DFT results

Calculations on anglesite (PbSO4) with BLYP yield a V/N of 15.0 Å3/atom. Calculations on Pb4(BO3)2(SO4) (P21/c, monoclinic) with revPBE+D3 (remark: D3 may have made this false) yield a formation energy from the elements of -1.64 eV atom⁻¹. Calculations on scheelite-type BaMoO4 (I41/a, tetragonal) with PBE yield a highest zone-center phonon frequency with LO-TO splitting of 880 cm^-1. Calculations on FeSi2 (Cmce) with rev-vdW-DF2 yield a formation energy from the elements of -0.44 eV atom⁻¹. Experiment gives FeSi2 (Cmce) a formation enthalpy of -81.2 kJ/mol (β). With PBE0, we obtain for LuCd4O(BO3)3 (Cm, monoclinic) a cell length a of 7.920 Å, a b lattice parameter of 15.744 Å, a unit-cell edge length c of 3.459 Å and a β of 99.96 °. With PBE, we obtain for rock-salt AgCl (Fm-3m) a V/N of 22.1 Å3/atom. In the lab, it shows a volume of 21.33 Å³/atom (diffraction). Calculations on brown phase BaNd2CuO5 with BLYP (remark: 4f moments left out) yield a Cu spin magnetic moment ms of 0.54 Bohr magnetons. Calculations on zircon-type YCrO4 with BLYP yield a cell length a of 7.234 Å and a unit-cell edge length c of 6.339 Å. In the lab, it shows a = 7.089, c = 6.281 Å (zircon, 300 K, powder XRD). Calculations on LaTi2Al20 (Fd-3m, cubic) with vdW-DF2 yield a cell length a of 14.948 Å. Experiment gives it a = 14.771 Å (298 K, diffraction). Calculations on alpha-MoSi2 (I4/mmm, tetragonal) with MS2 yield an elastic stiffness constant C33 of 530 GPa, an elastic stiffness constant C44 of 205 GPa and an elastic stiffness constant C66 of 202 GPa. Measurements on it find a C33 of 514.5 GPa, a C44 of 207 GPa (C11b, single crystal, 0 K values) and a C66 of 200 GPa (C11b, single crystal, 0 K values). Calculations on potassium red bronze (KMo3O9) (at the r²SCAN equilibrium geometry) with DD-RSH-CAM with spin-orbit coupling yield a theoretical minimum vertical gap between the valence and conduction bands of 1.35 eV. Calculations on vacancy-ordered double perovskite Cs2TeBr6 (using the r2SCAN-rVV10 relaxed structure) with an optimally tuned hybrid with spin-orbit coupling yield a theoretical minimum vertical gap between the valence and conduction bands of 3.55 eV. With mTASK, we obtain for ZnSb2O6 (P42/mnm, tetragonal) (at the r²SCAN equilibrium geometry) a theoretical Eg of 2.16 eV. In the lab, it shows a band gap of 3.31 eV (single crystal, 295 K, UV-vis absorption edge). With HSE06, we obtain for spinel CdCr2Se4 an incompressibility of 73 GPa. Experiment gives it a bulk modulus of 81 GPa (powder, 300 K, synchrotron XRD in helium). Calculations on PdGa (P213) with HSEsol yield a TD of 342 K. Calculations on stibnite (Sb2S3) with revPBE (remark: it relaxed far from the starting structure; the highest polar mode's) yield an ωTO(Γ) of 343 cm^-1. Calculations on KSbSe2 (P-1, triclinic) with PBEsol yield a cell length a of 6.423 Å, a b lattice parameter of 6.383 Å, a unit-cell edge length c of 12.415 Å, a unit cell angle ∠(b, c) of 98.97 °, a β of 99.57 ° and an angle between the a and b axes of 102.35 °. Calculations on Cs2Cd3Te4 (Ibam, orthorhombic) (using the r2SCAN-rVV10 relaxed structure) with evGW0 yield a theoretical minimum vertical gap between the valence and conduction bands of 3.11 eV. When it is measured, the band gap is 2.45 eV (single crystal, direct, undoped). Calculations on rock-salt CaS (Fm-3m) with HSE06 yield a theoretical minimum vertical gap between the valence and conduction bands of 4.33 eV. Measurements on it find a smallest direct gap of 5.3 eV. With revPBE+D3, we obtain for rock-salt KBr a high-frequency dielectric constant of 2.50. As measured, it has an electronic permittivity of 2.34. With RPBE, we obtain for Y2Mo4O15 (P21/c) a theoretical Eg of 3.40 eV. Measurements on Y2Mo4O15 (P21/c) find a band gap of 3.5 eV (monoclinic, powder, UV-vis diffuse reflectance). With PBEsol, we obtain for orthorhombic PtGe a cell length a of 5.735 Å, a b lattice parameter of 3.710 Å and a unit-cell edge length c of 6.086 Å. As measured, it has a = 5.719, b = 3.697, c = 6.084 Å (diffraction, on the paper's own axes). Calculations on CdCl2-type FeCl2 with r²SCAN+D4 (remark: in its own antiferromagnetic order) yield a total magnetic moment per atom of 0.00 Bohr magnetons per atom. In the lab, it shows a saturation moment per atom of 1.467 μB (single crystal, in a saturating field, 4.2 K, saturation magnetisation above the metamagnetic transition). With vdW-DF2, we obtain for RbCaF3 (Pm-3m) a theoretical minimum vertical gap between the valence and conduction bands of 6.36 eV. In experiments on RbCaF3 (Pm-3m), the band gap is 10.9 eV.